Calculated properties

Compound, Symmetry, Theory, Calculated band gap [eV], measured
CdSnO3, C2/m, HSE06@PBE, 2.23, CdSnO3 (Pnma): band gap 3.0 eV (powder)